Calculated properties

ordered Sc₄ZrZn₀.₅Hg₀.₅ (I4/mmm), -2% uniaxial strain along [110]
functional: r²SCAN
atomic volume: 22.9 A^3/atom

TaRh₂B₄ (Immm), +0.75% uniaxial strain along [001]
functional: SevenNet-0 (machine-learned potential)
remark: doubtful: it relaxed to a cell whose proportions differ from the given one's by over 8%
atomic volume: 9.8 A^3/atom

BaEu3Zn2 (P4mm)
functional: HISS
atomic volume: 38.0 A^3/atom

Ga₃PAsSb (P3m1)
functional: GGA-PBEsol
atomic volume: 23.7 A^3/atom

Ta₂ZrSi₂C₅ (P3m1)
functional: r²SCAN
atomic volume: 13.0 A^3/atom

CuV₂O₄ (Fd3̄m)
functional: r²SCAN
remark: not the ground state
atomic volume: 10.3 A^3/atom

Nb₂PtCu (I4/mmm)
functional: GGA-PBEsol
atomic volume: 15.2 A^3/atom

RhInO₄ (P2₁/c)
functional: HISS
atomic volume: 11.3 A^3/atom

alpha-Li₂O, -1% uniaxial strain along [001]
functional: PET-MAD-S 1.6 (machine-learned potential)
atomic volume: 7.9 A^3/atom
observed: unstrained Li2O (Fm-3m): volume 8.22 Å³/atom (diffraction)

Cu3Si (P63/mmc)
functional: r2SCAN-L
atomic volume: 11.9 A^3/atom

Ta₂Se (P4/nmm)
functional: GGA-PBEsol
atomic volume: 18.5 A^3/atom
observed: volume 18.67 Å³/atom (diffraction)

β-tin Ge
functional: vdW-DF3-opt2
atomic volume: 19.0 A^3/atom
observed: Ge (Fd-3m): volume 22.63 Å³/atom (298 K, diffraction)